DFT results

compound; space group; case; method; remark; cell volume per atom [A^3/atom]; measured
hexagonal Al₃PdAg₂Zr₃; P6̄2m; -; SevenNet-l3i5 (machine-learned potential); -; 18.6; -
cubic BAs; F4̄3m; +1% biaxial strain in the (110) plane; LDA; -; 13.5; unstrained BAs (F-43m): volume 13.63 Å³/atom (diffraction)
tetragonal Nb₃Ta₂Ti; P4/mmm; -; r2SCAN; -; 17.9; -
cubic Mo₂Nb; Fd3̄m; -; r2SCAN; -; 17.1; -
MgAu2F8; C2/m; -; r²SCAN+D3(BJ); -; 13.6; MgAu2F8 (P21/c): volume 14.02 Å³/atom (diffraction)
RbNaZn2Sb2; P-3m1; -; PBEsol; -; 28.4; -
cubic GaScF₆; Fm3̄m; -; PET-MAD-S 1.6 (machine-learned potential); -; 14.8; -
cubic Pd₃V; Pm3̄m; -; SCAN+rVV10; not the ground state; 14.2; Pd3V (I4/mmm): volume 14.34 Å³/atom (diffraction)